Simulation summary

* Mg₂Si (magnesium silicide) (space group Fm3̄m): DFT-PBEsol Hill-averaged shear modulus GH 46.23 GPa, Hill-averaged Young's modulus 108.9 GPa, C11 118.9 GPa, C12 24.88 GPa, C44 45.74 GPa, Voigt-Reuss-Hill Poisson ratio ν_VRH 0.177 [measured: shear modulus = 47.6 GPa (single crystal, isotropic average of measured single-crystal elastic constants), Young's modulus = 110 GPa (resonant ultrasound), C11 = 121 GPa, C12 = 22 GPa (300 K), C44 = 46.4 GPa (single crystal, 298 K, adiabatic), Poisson's ratio = 0.18]
* Pd4GeSi3 (space group Pm): PET-OMat-S (machine-learned potential) Hill-averaged shear modulus GH 48.52 GPa, Hill-averaged Young's modulus 130.1 GPa, Voigt-Reuss-Hill Poisson ratio ν_VRH 0.341, speed of sound (longitudinal, polycrystalline) 5.075 km/s, polycrystalline transverse sound velocity 2.491 km/s, Debye temperature from elastic wave velocities 334.3 K